NaGeCl3 in R3c was studied in r2SCAN+D3(BJ)-ATM, where its electron effective mass equals 0.99 electron masses. Within PBEsol+DMFT, Cu3Au-type VIr₃ is found to have a largest lasting moment of a d shell in the paramagnet of 0.143 μB, a largest instantaneous moment of a d shell of 1.816 μB and a mass enhancement of the quasiparticles of 1.092. Cs₂OsO₂F₄ in C2/m, #12 was studied in PBEsol, where its shear modulus (Hill average) equals 10.28 GPa, its Young's modulus (Hill average) equals 26.69 GPa, its highest zone-centre vibration of the computed cell equals 927.0 cm⁻¹, its Poisson's ratio (Hill average) equals 0.298, its longitudinal speed of sound in a polycrystal equals 2.527 km/s and its transverse speed of sound in a polycrystal equals 1.355 km/s. VMo₂NbC₄ in Cmmm, #65 was studied in PBEsol, where its density of states within about 0.2 eV of the Fermi level equals 0.506 states/eV per atom, its shear modulus (Hill average) equals 203.5 GPa, its Young's modulus (Hill average) equals 509.1 GPa, its Poisson's ratio (Hill average) equals 0.251, its longitudinal speed of sound in a polycrystal equals 8.770 km/s and its transverse speed of sound in a polycrystal equals 5.060 km/s. Within r2SCAN, CrIn₄ in Im-3m, #229 is found to have a computed band gap of 0.00 eV. Within LDA, SrRu₂O₆ in P-31m, #162 (-4.5% biaxial strain in the (0001) plane, other dimensions held) is found to have an energy relative to the unstrained cell of 66.49 meV/atom and a mean in-plane stress, positive in tension of -19.50 GPa. CsInS₂ in C2/c, #15 was studied in PBEsol (remark: without LO-TO splitting), where its highest zone-center phonon equals 337 cm⁻¹. Sc2Te2Se in Cc (+3% shear strain between [010] and [001]) was studied in PET-OMat-S (machine-learned potential), where its energy relative to the unstrained cell equals 2.605 meV/atom and its shear stress equals 0.974 GPa. Rb₂HfCl₂Br₄ in C2/m, #12 was studied in PBEsol, where its formation energy equals -1.87 eV per atom. Within r2SCAN, CuPt₄ in I4/m, #87 (+1.6% biaxial strain in the (001) plane) is found to have a lowest optical phonon at the zone centre (negative if imaginary) of 95.52 cm⁻¹. Within PET-MAD-S 1.6 (machine-learned potential), Ca2SnGeAs4 in I-4 is found to have a lowest optical phonon at the zone centre (negative if imaginary) of 51.32 cm⁻¹. Experiment gives MgGa2 (P63/mmc) a volume of 19.01 Å³/atom (diffraction). Within BLYP, MgGa₂ in P6/mmm, #191 is found to have a volume of 20.9 Å³ per atom.